DFT results

Q: What does DFT-PBEsol give for B4N3P (P3m1)?
A: The density is 3.382 g/cm³, the mean distance to the nearest neighbour is 1.607 Å, the lattice constant a is 2.688 Å, the lattice constant c is 9.117 Å and the mean distance from the B site to its first shell of neighbours is 1.618 Å.

Task: estimate the DFT-PBEsol result for Al7P6As (R3m).
Answer: density 2.568 g/cm³, mean distance to the nearest neighbour 2.372 Å, lattice constant a 3.888 Å, lattice constant c 66.65 Å and mean distance from the Al site to its 4 nearest neighbours 2.381 Å

Task: estimate the DFT (r2SCAN) result for Cs2KSbI6 (Fm-3m).
Answer: density 3.876 g/cm³, mean distance to the nearest neighbour 3.335 Å, lattice constant a 12.67 Å and mean distance from the Sb site to its 6 nearest neighbours 3.008 Å

Task: estimate the DFT-PBE result for NaNbO2 (P63/mmc).
Answer: density 5.403 g/cm³, mean distance to the nearest neighbour 2.218 Å, lattice constant a 2.961 Å, lattice constant c 11.97 Å and mean distance from the O site to its 3 nearest neighbours 2.160 Å
When it is measured, a = 2.955, c = 11.647 Å (diffraction).

Task: estimate the DFT-PBEsol result for CdTe (P6422).
Answer: density 6.559 g/cm³, mean distance to the nearest neighbour 2.838 Å, lattice constant a 4.527 Å, lattice constant c 10.27 Å and mean distance from the Cd site to its 4 nearest neighbours 2.838 Å
In experiments on CdTe (F-43m), the density is 5.9 g/cm³ (298 K).

Q: What does rVV10 give for BiPbAsI2 (P-6m2)?
A: The density is 5.468 g/cm³, the mean distance to the nearest neighbour is 3.122 Å, the lattice constant a is 4.731 Å, the lattice constant c is 11.67 Å and the mean distance from the Bi site to its 3 nearest neighbours is 2.731 Å.

Q: What does DFT-PBEsol give for NbZrTi2Si4 (Pm)?
A: The density is 5.287 g/cm³, the mean distance to the nearest neighbour is 2.505 Å, the lattice constant a is 5.072 Å, the lattice constant b is 3.676 Å, the lattice constant c is 6.606 Å and the β of the conventional cell is 90.67 °.

Q: What does DFT (r2SCAN) give for ordered AlP0.5Sb0.5 (P4/mmm)?
A: The density is 4.288 g/cm³, the mean distance to the nearest neighbour is 2.703 Å, the lattice constant a is 3.848 Å, the lattice constant c is 5.407 Å and the mean distance from the Al site to its 6 nearest neighbours is 2.715 Å.

Q: What does DFT-PBEsol give for Sc2SnO5 (Pnma)?
A: The density is 4.035 g/cm³, the mean distance to the nearest neighbour is 1.959 Å, the lattice constant a is 8.552 Å, the lattice constant b is 6.734 Å, the lattice constant c is 8.251 Å and the mean distance from the Sc site to its first shell of neighbours is 2.057 Å.

Task: estimate the DFT (r2SCAN) result for HfTi2MoSi4 (Pmmm).
Answer: density 6.622 g/cm³, mean distance to the nearest neighbour 2.584 Å, lattice constant a 3.595 Å, lattice constant b 4.471 Å, lattice constant c 7.528 Å and mean distance from the Mo site to its 12 nearest neighbours 2.775 Å

Q: What does PBE+D3(BJ) give for Cs2Na2OBr2 (I4/mmm)?
A: The density is 3.204 g/cm³, the mean distance to the nearest neighbour is 2.560 Å, the lattice constant a is 5.957 Å, the lattice constant c is 14.24 Å and the mean distance from the Cs site to its 2 nearest neighbours is 2.978 Å.

Task: estimate the DFT-PBE result for CaCdAsBr (Pmm2) (at 2 GPa).
Answer: density 5.035 g/cm³, mean distance to the nearest neighbour 2.888 Å, shortest distance from Cd to its first shell of neighbours 2.887 Å, longest distance from Cd to its first shell of neighbours 2.887 Å and change in volume -30.64 %

Q: What does DFT-PBEsol give for TaW4C5 (P-6m2)?
A: The density is 15.44 g/cm³, the mean distance to the nearest neighbour is 2.190 Å, the lattice constant a is 2.922 Å, the lattice constant c is 14.20 Å and the mean distance from the Ta site to its 6 nearest neighbours is 2.254 Å.

Task: estimate the DFT-PBEsol result for GeSc2Te4 (I-4m2).
Answer: density 5.709 g/cm³, mean distance to the nearest neighbour 2.882 Å, lattice constant a 5.826 Å, lattice constant c 11.53 Å and mean distance from the Sc site to its 6 nearest neighbours 2.901 Å

Q: What does DFT-PBEsol give for SrCaFeBiO6 (F-43m)?
A: The density is 6.189 g/cm³, the mean distance to the nearest neighbour is 2.097 Å, the lattice constant a is 8.064 Å and the mean distance from the Sr site to its 12 nearest neighbours is 2.855 Å.

Q: What does DFT-PBE give for alabandite (MnS) (remark: not the ground state)?
A: The density is 4.282 g/cm³.
In experiments on it, the density is 4.0546 g/cm³ (alabandite, X-ray).